PET-OMATPES (a learned potential that was trained on r2SCAN), at its own relaxed structure and not DFT's gives B19 PdTi a volume per atom of 15 Å3/atom. Experiment gives PdTi (Pm-3m) a volume of 16.08 Å³/atom (diffraction).

r2SCAN0 predicts that cubic Laves phase LuAl2 (space group Fd-3m) has a volume per atom of 19 Å3/atom.

DFT (r2SCAN) gives Sn2BaS5 (space group Pccn) a volume per atom of 26 Å3/atom. As measured, Sn2BaS5 (Pccn) has a volume of 25.21 Å³/atom (293 K, diffraction).

BEEF-vdW gives ordered GaSn0.5Ge0.5S3 (space group Fdd2) a volume per atom of 26 Å3/atom. Experimentally, it has a volume of 23.79 Å³/atom (298 K, diffraction).

MS2 gives orthorhombic K3SbS4 a volume per atom of 29 Å3/atom. As measured, it has a volume of 29.12 Å³/atom (diffraction).

optB88-vdW predicts that MnGa4 (space group Im-3m) has a volume per atom of 18 Å3/atom.

vdW-DF-cx gives tetragonal CsAuCl3 perovskite (space group I4/mmm) a volume per atom of 29 Å3/atom. Measurements on CsAuCl3 (I4/mmm) find a volume of 30.49 Å³/atom (diffraction).

vdW-DF-cx predicts that Y5Sn3 (space group P63/mcm) has a volume per atom of 28 Å3/atom. As measured, Y5Sn3 (P63/mcm) has a volume of 28.03 Å³/atom (diffraction).

B3LYP gives ZnHo2BaO5 (space group Pnma) a volume per atom of 14 Å3/atom. Measurements on it find a volume of 13.85 Å³/atom (diffraction).

hybrid DFT (HSE06) gives ZnLi2Ge (space group F-43m) a volume per atom of 14 Å3/atom. Experiment gives it a volume of 14.28 Å³/atom (diffraction).

hybrid DFT (HSE06) predicts that Al4W (space group Cm) has a volume per atom of 16 Å3/atom.

DFT (r2SCAN) predicts that beta-pyrochlore Os2KO6 has a volume per atom of 14 Å3/atom. In experiments on it, the volume is 14.25 Å³/atom (diffraction).